Calculated properties

DFT (PBEsol) run on α-lithium metaaluminate [R-3m, #166], neutral vacancy on the Li sublattice (V_Li), 28-atom supercell, elemental reference states finished: formation energy = 4.98 eV
DFT (PBE) run on Fe2PtPd(110) slab [Pmmm, #47], 6.5 Å slab finished: density of states within about 0.2 eV of the Fermi level = 0.846 states/eV per atom, largest spin moment on one atom = 3.041 μB
HSE06@PBE run on alpha-GeSe [Pnma] finished: calculated smallest direct gap = 1.361 eV; vs experiment: smallest direct gap 1.15 eV (single crystal, room-temperature absorption)
optB88-vdW run on VFeCo2N [Pmmm, #47] finished: density of states within about 0.4 eV of the Fermi level = 1.124 states/eV per atom, spin polarisation near the Fermi level = -17.26 %, largest spin moment on one atom = 1.629 μB
DFT-LDA run on LiSbTi2S6 [R3], neutral S interstitial, 30-atom cell finished: calculated widest gap near the Fermi level = 0.253 eV, calculated gap between filled and empty levels = 0.253 eV
DFT (PBEsol) run on AuSn4, film, in (001) orientation,, ≈10-Å-thick layer finished: density of states within about 0.2 eV of the Fermi level = 0.448 states/eV per atom
DFT (PBE) run on YCu2Ge2(100) slab [I4/mmm, #139], 4.0 Å slab finished: density of states within about 0.2 eV of the Fermi level = 0.301 states/eV per atom
MACE-MPA-0+D3(BJ) (machine-learned potential) run on BiSbSeTe2 [P21/m] (remark: without LO-TO splitting) finished: highest zone-center phonon frequency = 174 cm-1
RPBE run on Fe2GaN3 [Imm2], (010) surface, 18.9 Å film (remark: doubtful) finished: work function = 5.45 eV
PET-OMat-S (machine-learned potential) run on ordered AlAs0.5Sb0.5 [P3m1, #156] finished: bulk modulus = 57 GPa
DFT (PBE) run on Na2Zn2S3(010) slab [P21/c, #14], 10.6 Å slab finished: calculated smallest direct gap = 2.394 eV; vs experiment: bulk Na2Zn2S3 (C2/c): band gap 3.6 eV (powder, diffuse reflectance)
rev-vdW-DF2 run on AgCuAs2Te2 [Pmn21, #31] finished: density of states within about 0.4 eV of the Fermi level = 0.246 states/eV per atom
DFT (PBEsol) run on yttrium orthoniobate [P2/c, #13], neutral vacancy on the Nb sublattice (V_Nb), simulation box of 24 atoms finished: net spin moment of the cell = 5 μB, largest spin moment on one atom = 0.748 μB
MACE-MPA-0 (machine-learned potential) run on Hf2Zr2N3 [R3m], C substituting for N (next to 3 Hf and 3 Zr), under -0.8% of biaxial strain in the (0001) plane (on the ordered crystal's own axes), 1 in 12 finished: substitution energy = 1.24 eV
HSE06@PBE run on CdZnSSe(11-20) slab [P3m1, #156], 8.2 Å slab finished: ionization energy = 6.51 eV
DFT (PBE) run on Pt [R-3m], neutral Pt vacancy, under +2.4% of biaxial strain in the (111) plane, 27-atom cell, from the pure elements (remark: doubtful: it includes the strain energy of another functional's geometry) finished: formation energy = 0.63 eV; vs experiment: Pt (Fm-3m): vacancy formation energy 34.3 kcal/mol
SevenNet-0 (machine-learned potential) run on GeSi2N4 [Pm, #6], In dopant on a Ge site (In_Ge) (site 1 of 2), 1-in-4 replacement finished: substitution energy = 3.01 eV
DFT (PBE) run on Ti2SnN3Br [P4/mmm, #123] finished: density of states within about 0.2 eV of the Fermi level = 0.455 states/eV per atom
r2SCAN meta-GGA run on Zr2Ga [I4/mcm, #140] (remark: doubtful: it includes the strain energy of another functional's geometry) finished: formation energy = -0.53 eV/atom; vs experiment: formation enthalpy -160 kJ/mol, or -0.553 eV per atom (give or take 0.022, by direct synthesis calorimetry)
PBE0@PBE run on zinc(II) oxide, film, in (10-10) orientation,, ~11 Å thick, outermost Zn replaced by Cd finished: calculated band gap = 2.62 eV
DFT-LDA run on GeSi5(100) slab [Imm2, #44], 3.9 Å thick hydrogen-passivated film finished: electron affinity = 3.22 eV
DFT (PBEsol) run on Y2O2Te [I4/mmm], (100) surface, 3.9 Å film finished: electron affinity = 3.20 eV
DFT (PBEsol) run on ordered Ge1.5Si1.5N4 [R3, #146], neutral vacancy on the Ge sublattice (V_Ge), simulation box of 28 atoms (remark: doubtful) finished: largest spin moment on one atom = 0.478 μB
DFT (PBEsol) run on ZrSnS2Se2, sheet (remark: doubtful: the k-mesh, or the interpolation on it, may be too coarse) finished: work function = 6.00 eV